DFT results

When H2O (I41/amd) is measured, the volume is 6.20 Å³/atom (diffraction). ice VIII (dihydrogen monoxide) (I41/amd, No. 141) was studied in r2SCAN, where its V/N equals 6 A^3/atom.
Within r2SCAN, Mg2TiNi2 (I4/mmm, No. 139) is found to have a V/N of 16 A^3/atom.